First-principles data

At the DFT-PBEsol level, Li13Sb3Te2 in C2/m shows an energy of formation of -0.8 eV per atom. According to r2SCAN+rVV10, CuEuSeF in P4/nmm has an energy of formation of -2.2 eV per atom. According to r2SCAN+rVV10, CaSr3SiI4 in C2/m has a density of 3.92 g/cm³, an energy above competing phases of 35 meV/atom and a cohesive energy of 3.54 eV/atom. At the DFT-r2SCAN level, CsGaO2 in Immm shows a volume of 22 Å³ per atom. According to DFT-r2SCAN, SnRb2TeO6 in P-31c has a density of 5.07 g/cm³, an energy above competing phases of -18 meV/atom and a cohesive energy of 4.05 eV/atom. At the DFT-HSE06 level, Li2LuYO4 in P21 shows a volume of 13 Å³ per atom. According to DFT-r2SCAN, GaMnLa in P-62m has a density of 6.20 g/cm³, a cohesive energy of 3.74 eV/atom and a states at Fermi level of 0.507 per eV per atom. As measured, MnCrO4 (Cmcm) has a volume of 12.84 Å³/atom (298 K, diffraction). At the r2SCANh level, manganese(II) chromate (MnCrO4) in P2/c shows a volume of 9 Å³ per atom.